According to PBEsol, hexagonal mercuric sulfide (HgS) [P6$_{3}$mc] has a volume per atom of 25.5 A^3/atom. Measurements on HgS (F-43m) find a volume of 25.05 Å³/atom (diffraction). At the PBEsol level, trigonal ordered Cd$_{0.75}$Hg$_{0.25}$Te [P3m1] ((0001) biaxial strain, ε = -0.5%) shows a volume per atom of 34.1 A^3/atom. At the BLYP level, 4H-germanium ((0001) biaxial strain, ε = +3%) shows a volume per atom of 27.1 A^3/atom. Experimentally, unstrained Ge (Fd-3m) has a volume of 22.64 Å³/atom (298 K, diffraction). According to MACE-MPA-0 (machine-learned potential), orthorhombic ordered Ge$_{0.5}$Si$_{0.5}$O$_{2}$ [C222$_{1}$] has a volume per atom of 15.7 A^3/atom. According to LAK, hexagonal Na$_{2}$Pt [P6$_{3}$/mmc] ((10$\bar{1}$0) biaxial strain, ε = +1.5%) has a volume per atom of 22.0 A^3/atom. According to PET-OMat-S (machine-learned potential), tetragonal FeCo$_{2}$Pd [P4mm] ((110) biaxial strain, ε = +3.6%) has a volume per atom of 12.6 A^3/atom. According to GFN1-xTB (tight binding), α-Sn [Fd-3m] (-1.6% uniaxial strain along [001]) has a volume per atom of 34.3 A^3/atom. As measured, unstrained Sn (Fd-3m) has a volume of 34.19 Å³/atom (diffraction). At the PET-OMat-S (machine-learned potential) level, cubic ordered Si$_{0.5}$Sn$_{0.5}$ [Pm$\bar{3}$m] shows a volume per atom of 21.5 A^3/atom.